PET-OMAD-S (machine-learned potential) gives InZr₃N₂ in P6₃/mmc a lowest optical phonon at the zone centre (negative if imaginary) of 49.78 cm⁻¹.
GFN1-xTB (tight binding) predicts that ordered Sn₀.₅Ge₃.₅C in I4̄m2 (+1.5% uniaxial strain along [100]) has a volume of 20.0 Å³ per atom.
HSE06 predicts that ZrCuNaS₃ in Cmcm has a computed smallest direct gap of 1.453 eV. In the lab, it shows a band gap of 1.4 eV (powder, diffuse reflectance).
r²SCAN+SOC gives AuHf₄GeC₂ in P6̄m2 (+1.5% biaxial strain in the (0001) plane) a density of states within about 0.2 eV of the Fermi level of 0.419 states/eV per atom, an energy relative to the unstrained cell of 6.831 meV/atom and a mean in-plane stress, positive in tension of 4.424 GPa.
PET-MAD-S 1.6 (machine-learned potential) predicts that AlPd₂Ge in P2₁/c has an energy of formation of -0.59 eV per atom.
rVV10 predicts that C₈H₆CrO₄ in P1̄ (remark: doubtful) has a mean electron mass of 5.31 electron masses.
M06-2X predicts that 2H-CuAlO2 in P63/mmc has an onset of strong absorption (10 per μm) of 7.519 eV, a reflectance at 589 nm of 8.852 %, a refractive index at 589 nm of 1.847, an extinction coefficient at 589 nm of 0.000, a refractive index at 193 nm of 2.210 and an extinction coefficient at 193 nm of 0.000.
PBEsol+DMFT predicts that Au₆NiCoMn in Cm has a computed band gap of 0.00 eV.
HISS gives In₄MgLiSr₆ in C2/m (-1.5% uniaxial strain along [100]) a computed band gap of 0.00 eV.
B3PW91 gives Hf₂La₂O₅Se₂ in I4/mmm a computed band gap of 3.24 eV.
r²SCAN gives AlNb₃ in P4/mmm an energy of formation of -0.20 eV per atom. Experimentally, AlNb3 (Pm-3n) has a formation enthalpy of -77 kJ/mol (powder, 298 K, Knudsen effusion vapour pressure).
r²SCAN predicts that MnLiCs₂I₆ in P3̄m1 has a volume of 40.1 Å³ per atom.